[PBEsol] CoCuSi₂ (space group Pmc2₁), +2.25% equibiaxial strain in (001): cell volume per atom = 12.5 A^3/atom
[PBEsol] MnFe₂Pt₃Ni₆ (space group Pmm2), +2.4% equibiaxial strain in (100): cell volume per atom = 12.2 A^3/atom
[SevenNet-l3i5+D3(BJ) (machine-learned potential)] Zr₂GeSiO₈ (space group I-4): cell volume per atom = 10.3 A^3/atom
[CHGNet 0.3.0 (machine-learned potential)] EuTiO3 (space group Pm-3m), +2% uniaxial strain along [110]: cell volume per atom = 12.3 A^3/atom [experimental value: unstrained EuTiO3 (Pm-3m): volume = 11.91 Å³/atom (diffraction)]
[SevenNet-0 (machine-learned potential)] C49 HfGe₂: cell volume per atom = 18.2 A^3/atom [experimental value: volume = 18.03 Å³/atom (diffraction)]
[CHGNet 0.3.0 (machine-learned potential)] PdNiGeSi (space group P2₁/m), +4.5% equibiaxial strain in (001): cell volume per atom = 14.5 A^3/atom
[PBE+D3(BJ)] NbWS₂Se₂ (space group P-6m2), -1% equibiaxial strain in (0001): cell volume per atom = 18.8 A^3/atom
[PBEsol] V₃Mo (space group Fm-3m): cell volume per atom = 13.5 A^3/atom